Simulation summary

crystal & symmetry & method & volume per atom [Å³ per atom] & expt. \\
\hline
strontium platinum phosphide SrPt6P2 & Pa-3, No. 205 & DFT-r2SCAN & 17 & volume = 16.90 Å³/atom (296 K, diffraction) \\
CrVO4-type GaPO4 & Cmcm, No. 63 & r2SCAN+U & 10 & GaPO4 (P3121): volume = 12.74 Å³/atom (293 K, diffraction) \\
CdAg2GeSe4 & I-4, No. 82 & DFT-HSE06 & 27 & - \\
Nb2Te & C2/m & DFT-r2SCAN & 21 & - \\
Mg-Ag-Tl compound Mg6Ag5Tl & P4/mmm, No. 123 & DFT-r2SCAN & 19 & - \\
Li5SbO5 & C2/m, No. 12 & DFT-r2SCAN & 10 & volume = 9.64 Å³/atom (diffraction) \\
TiGeO4 & Cmmm & DFT-r2SCAN & 10 & - \\
beta-Ca3N2 & - & DFT-r2SCAN & 18 & - \\
magnesium cadmium selenide Mg3CdSe4 & Pmn2_1, No. 31 & r2SCAN+rVV10 & 27 & - \\
Rb3BP2 & C2/c, No. 15 & DFT-r2SCAN & 33 & volume = 32.33 Å³/atom (diffraction) \\
YAu2Zn3 & P6/mmm & DFT-r2SCAN & 18 & - \\
Y2MgTe4 & Fd-3m & DFT-r2SCAN & 35 & - \\